Task: estimate the rVV10 result for FeOCl (P2/c).
Answer: shortest Cl nearest-neighbour distance 2.369 Å and maximum distance from Cl to its first-shell neighbors 2.369 Å

Task: estimate the r2SCAN+D4 result for CaH2O2 (P-3m1) (+4.5% biaxial strain in the (0001) plane, other dimensions held).
Answer: strain-induced change in total energy 16.72 meV per atom and direction-averaged in-plane stress σip (positive for tension) 5.694 GPa

Task: estimate the HSE result for Mo2S3Te (P3m1).
Answer: calculated Eg 0.60 eV

Task: estimate the r²SCAN result for Cd4Hg2SeS5 (P3m1) ((11-20) plane strained biaxially by +1.5%).
Answer: volume 26.5 A^3/atom

Q: What does MACE-MPA-0 (machine-learned potential) give for α-Ta?
A: The VRH shear modulus G is 34.27 GPa, the Young's modulus (Voigt–Reuss–Hill average) is 97.34 GPa, the C11 is 240.6 GPa, the C12 is 184.0 GPa, the C44 is 38.95 GPa and the Poisson's ratio (Hill) is 0.420.
Experimentally, it has a shear modulus of 68.9 GPa (fiber), a Young's modulus of 186 GPa (body-centered cubic, 298 K), a C11 of 266 GPa (single crystal, 298 K, ultrasonic pulse superposition), a C12 of 157.4 GPa (single crystal, 298 K), a C44 of 82.55 GPa (cubic, single crystal, 298 K) and a Poisson's ratio of 0.35 (annealed).

Task: estimate the EAM (force field) result for CoPd (P3m1) (-0.75% uniaxial strain along [1-100]).
Answer: strain-induced change in total energy 0.393 meV per atom and axial stress under uniaxial loading (tensile positive) -1.267 GPa

Q: What does GGA-PBEsol give for mercury antimonide (Hg3Sb) (Pmmm)?
A: The cell parameter a is 3.218 Å, the b lattice parameter is 5.347 Å, the lattice constant c is 5.679 Å, the density ρ is 12.29 g/cm^3, the nearest-neighbor distance averaged over all atoms is 3.120 Å and the shortest Sb nearest-neighbour distance is 3.120 Å.

Q: What does LAK give for In3Ga2Sb4As (Imm2)?
A: The calculated minimum direct energy gap is 0.239 eV.

Task: estimate the GGA-PBE result for PtNiSi2 (Pmn21).
Answer: volume 13.9 A^3/atom

Task: estimate the PBE+U result for europium gold aluminum germanide (EuAu3AlGe6) (R-3c).
Answer: calculated gap between occupied and unoccupied bands at the sampled k-points (may overestimate the band gap, reported as 0 below 0.1 eV) 0.00 eV

Q: What does GGA-PBEsol give for Ni3Ag3In2 intermetallic (R3m) (at 3 gigapascals)?
A: The volume is 14.8 A^3/atom.

Task: estimate the DFT-LDA result for CdI2-type VTe2 (uniaxial strain ∥ [0001]: +3%).
Answer: volume 24.2 A^3/atom
Measurements on unstrained VTe2 (C2/m) find a volume of 24.47 Å³/atom (diffraction).

Task: estimate the rev-vdW-DF2 result for Mo4SSe7 (Pm) ((001) plane strained biaxially by +0.75%).
Answer: maximum distance from Se to its first-shell neighbors 2.554 Å and (001) out-of-plane strain -0.387 %

Q: What does DFT-LDA give for Al4PN3 (P-43m)?
A: The volume is 12.3 A^3/atom.

Q: What does r2SCAN+D3(BJ) give for CuCl2 (P-3m1)?
A: The magnetic moment is 0.33 μB per atom.

Q: What does rev-vdW-DF2 give for tungsten molybdenum telluride (WMoTe4) (P-6m2) (at 4 gigapascals)?
A: The volume is 23.7 A^3/atom.